When double perovskite tricalcium tungstate is calculated with HSE06+D3, the cell volume per atom is 12.5 A^3/atom. Experiment gives it a volume of 12.91 Å³/atom (diffraction).
We ran MS2 on α-BaZn2As2 in Pnma and found that its unit cell dimension a is 9.893 angstrom, its b lattice parameter is 4.222 angstrom and its lattice parameter c is 10.809 angstrom. Experiment gives it a = 10.01, b = 4.246, c = 10.91 Å (diffraction, on the paper's own axes).
When 9R-barium ruthenate is calculated with revTPSS, the net magnetization is 0.00 Bohr magnetons per atom. Measurements on BaRuO3 (3C cubic perovskite, Pm-3m) find a saturation moment per atom of 0.16 μB.
When antimony sulfobromide (SbSBr) in No. 62 is calculated with optB88-vdW, the cell volume per atom is 27.4 A^3/atom. In experiments on SbSBr (Pnma), the volume is 26.75 Å³/atom (diffraction).
We ran PBE0 on cubic SrF2 in Fm-3m (remark: without LO-TO splitting) and found that its highest phonon wavenumber at q = 0 (without LO–TO splitting) is 281 cm⁻¹. As measured, SrF2 (Fm-3m) has a highest zone-centre phonon of 383 cm⁻¹ (fluorite, 300 K).
When C2 Ge1 Ti3 in No. 194 is calculated with vdW-DF2, the cell volume per atom is 13.1 A^3/atom.
When C40 chromium disilicide in No. 180 is calculated with vdW-DF2, the calculated lowest direct bandgap is 0.49 eV. When it is measured, the smallest direct gap is 0.67 eV (optical absorption).
When hcp rhenium is calculated with optB86b-vdW, the isotropic shear modulus is 180 GPa, the polycrystalline Young's modulus E is 466 GPa, the Poisson coefficient ν in the isotropic approximation is 0.295, the elastic constant C11 is 632 GPa, the elastic constant C12 is 278 GPa and the elastic constant C13 is 226 GPa. Experimentally, it has a shear modulus of 178.6 GPa, a Young's modulus of 470 GPa (hcp, 298 K), a Poisson's ratio of 0.26 (hexagonal, polycrystal, derived from measured elastic moduli), a C11 of 617.73 GPa (hcp, single crystal, 298 K, adiabatic), a C12 of 275.3 GPa (hexagonal, single crystal, 298 K) and a C13 of 206 GPa (single crystal, 298 K).
We ran r2SCAN+rVV10 on cubic rubidium hexabromostannate and found that its unit cell dimension a is 10.588 angstrom. When it is measured, a = 10.6 Å (J1_1 (K2PtCl6 type), diffraction).
We ran revPBE on orthorhombic praseodymium scandate and found that its cell volume per atom is 13.6 A^3/atom. Experimentally, it has a volume of 13.01 Å³/atom (298 K, diffraction).
We ran r²SCAN on Ni2B in I4/mcm and found that its formation enthalpy is -0.28 eV/atom. Experimentally, Ni2B (I4/mcm) has a formation enthalpy of -63.8 kJ/mol, or -0.22 eV/atom (tetragonal, 298 K).
When cubic Laves phase SmRh2 is calculated with r2SCAN+D3, the unit cell dimension a is 7.516 angstrom. In the lab, it shows a = 7.537 Å (powder X-ray diffraction at room temperature).
When cubic zinc(II) selenide is calculated with HSEsol (remark: without LO-TO splitting), the highest phonon wavenumber at q = 0 (without LO–TO splitting) is 212 cm⁻¹. Experimentally, it has a highest zone-centre phonon of 207 cm⁻¹ (zincblende, Raman scattering).
When nickel(II) oxide (NiO) in No. 225 is calculated with r²SCAN, the calculated lowest direct bandgap is 2.59 eV. In the lab, NiO (R-3m) shows a band gap of 4.0 eV (powder, O K-edge x-ray emission and absorption).
When zirconium silicon sulfide (ZrSiS) in No. 129 is calculated with r2SCAN+D4 (remark: the same as without the splitting, since it is a metal in r²SCAN+D4), the highest Γ phonon frequency (with NAC) is 348 cm⁻¹.
We ran vdW-DF2 on Cu1 Hg1 O6 Se2 in No. 14 and found that its formation enthalpy is -0.73 eV/atom.
We ran r2SCANh on Cr1 O6 Sc3 in No. 148 and found that its unit cell dimension a is 8.754 angstrom and its lattice parameter c is 10.202 angstrom. Measurements on Cr1 O6 Sc3 (R-3) find a = 8.82, c = 10.22 Å.
We ran revPBE on Zr2Co in I4/mcm and found that its cell volume per atom is 18.8 A^3/atom. Experiment gives it a volume of 18.62 Å³/atom (diffraction).
We ran HSE06+D3 on ZB indium(III) arsenide and found that its isotropic shear modulus is 31.0 GPa, its polycrystalline Young's modulus E is 80.3 GPa, its Poisson coefficient ν in the isotropic approximation is 0.294, its elastic constant C11 is 91.1 GPa, its elastic constant C12 is 52.1 GPa and its elastic constant C13 is 52.1 GPa. In experiments on it, the shear modulus is 28 GPa, the Young's modulus is 74 GPa, the Poisson's ratio is 0.3, the C11 is 83.3 GPa (single crystal, 300 K) and the C12 is 45.26 GPa.
When alpha-zirconium tungstate is calculated with HSE06, the formation enthalpy is -2.53 eV/atom.
When alpha-VIr is calculated with LAK, the formation enthalpy is -0.64 eV/atom.
We ran r²SCAN on La5Ge3 in P63/mcm and found that its formation enthalpy is -0.82 eV/atom.
When rhodium silicide (RhSi) in No. 14 is calculated with B3LYP, the calculated energy band gap is 0.08 eV.
When Cs1 Hg1 Se3 Y1 in No. 63 is calculated with rVV10, the formation enthalpy is -1.23 eV/atom.
When YAg in Pm-3m is calculated with revTPSS, the cell volume per atom is 23.4 A^3/atom. Experimentally, it has a volume of 23.70 Å³/atom (diffraction).
When Ge2 Hf3 in No. 127 is calculated with r²SCAN, the unit cell dimension a is 7.115 angstrom and the lattice parameter c is 3.703 angstrom. Experiment gives it a = 7.06, c = 3.72 Å (U3Si2 type).
We ran vdW-DF2 on lanthanum copper oxysulfide (LaCuOS) in No. 129 and found that its formation enthalpy is -2.23 eV/atom.
We ran revPBE+D3 on cesium hexafluorohafnate (Cs2HfF6) in No. 164 and found that its formation enthalpy is -3.42 eV/atom.
We ran r2SCAN+D4 on silver orthovanadate (Ag3VO4) in No. 15 and found that its cell volume per atom is 14.2 A^3/atom. Experimentally, it has a volume of 14.55 Å³/atom (153 K, diffraction).
We ran HSE06 on hexagonal tungsten carbide and found that its bulk modulus K is 427 GPa. Experimentally, it has a bulk modulus of 439 GPa (hexagonal).
We ran r2SCAN-L on Ba1 Cu2 Ge1 S4 in No. 152 and found that its cell volume per atom is 21.7 A^3/atom. Experiment gives Ba1 Cu2 Ge1 S4 (P31) a volume of 21.65 Å³/atom (diffraction).
We ran PBE on filled skutterudite EuOs4Sb12 and found that its net magnetization is 0.36 Bohr magnetons per atom. In experiments on it, the saturation moment per atom is 0.353 μB (filled skutterudite, single crystal, printed per Eu).